First-principles data

We ran r2SCAN0 on MgBeZn4S6 (Cm) (+2% uniaxial strain along [100]) and found that its computed minimum direct band gap is 4.792 eV. We ran r2SCAN+D3(BJ) on C3ClN (P21/m) (at 1.5 GPa) and found that its computed minimum direct band gap is 3.767 eV. We ran HSE06+D3(BJ) on BaAsTe2F (C2/m) (on the lattice of BaSbTe2F) and found that its computed minimum direct band gap is 0.473 eV. We ran hybrid DFT (HSE06) on C₈H₆CrS₄ (P1̄) and found that its computed minimum direct band gap is 2.899 eV. When Pb₇SnSe₈ (Fm3̄m) (-1% biaxial strain in the (001) plane) is calculated with hybrid DFT (HSE06), the computed minimum direct band gap is 0.268 eV, the strain energy per atom is 2.662 meV per atom and the half-trace of the in-plane stress tensor (compression negative) is -1.474 GPa. We ran hybrid DFT (HSE06) on Ba₂SrLu₄O₉ (R32) (at 20 GPa) and found that its computed minimum direct band gap is 4.960 eV. We ran hybrid DFT (HSE06) on InGa3P2Sb2 (Cmm2) (on the lattice of InAl3P2Sb2) and found that its computed minimum direct band gap is 0.484 eV. When In₄Al₂P₃As₃ (P3m1) is calculated with hybrid DFT (HSE06), the computed minimum direct band gap is 1.431 eV and the median optical transition energy E_med is 4.786 eV. When C₆H₃Cl₃ (C2/c) (at 4 GPa) is calculated with HSEsol, the computed minimum direct band gap is 4.131 eV and the hole effective mass (harmonic mean over directions) is 1.336 m_e. When Mg₄TiSnO₈ (P1̄) (-1.5% biaxial strain in the (001) plane) is calculated with hybrid DFT (HSE06), the computed minimum direct band gap is 4.375 eV. We ran r2SCAN+rVV10 on stannite-type CuMn2InSe4 (I-42m) (-0.5% uniaxial strain along [110]) and found that its computed minimum direct band gap is 1.214 eV. We ran DFT (LDA) on ZnSiPBi (Cc) and found that its computed minimum direct band gap is 0.461 eV. When CaGa2SSe3 (P1) is calculated with hybrid DFT (HSE06), the computed minimum direct band gap is 3.515 eV and the hole effective mass (harmonic mean over directions) is 0.990 m_e. We ran r2SCAN+D3(BJ)-ATM on CH7N7O4 (Pc) (at 4.5 GPa) and found that its computed minimum direct band gap is 2.171 eV. We ran hybrid DFT (HSE06) on RbTlAu₂I₄ (I222) and found that its computed minimum direct band gap is 3.768 eV. When C₁₄H₁₄Cl₂N₂OZn (P1̄) is calculated with r2SCAN+D3(BJ), the computed minimum direct band gap is 2.084 eV. Experimentally, InS (Pnnm) at ambient pressure has a smallest direct gap of 2.44 eV (single crystal, 300 K, optical measurements). When InS (I4/mmm) (at 1.5 GPa) is calculated with MS-PBEl, the computed minimum direct band gap is 1.289 eV. We ran hybrid DFT (HSE06) on RbLi2InF6 (R-3) and found that its computed minimum direct band gap is 7.779 eV. We ran evGW0@r2SCAN on Ge₄SeTe₃ (Pmc2₁) (-1.5% biaxial strain in the (001) plane) (remark: doubtful: the gap is so narrow that the bands may be crossed or inverted) and found that its computed minimum direct band gap is 0.312 eV. We ran GW (G₀W₀@r2SCAN) on SnTeS₄ (P2/m) (+3% shear strain between [100] and [010]) and found that its computed minimum direct band gap is 1.808 eV. We ran PBE0-1/3 on Ga₄Al₄P₅As₃ (P3m1) and found that its computed minimum direct band gap is 3.052 eV. We ran hybrid DFT (HSE06) on Ti₂PtNiSi₂ (R3m) (+2.4% uniaxial strain along [11-20]) and found that its computed minimum direct band gap is 1.742 eV. We ran HSE03 on C₁₀H₇F₂N₃O (P1̄) (at 1 GPa) and found that its computed minimum direct band gap is 4.038 eV. We ran hybrid DFT (HSE06) on SrTaBr₇ (P2₁/m) (remark: doubtful: the cells may differ in a second way, such as a distortion that only some of them made, so their differences needn't come from the stated change) and found that its computed minimum direct band gap is 2.291 eV.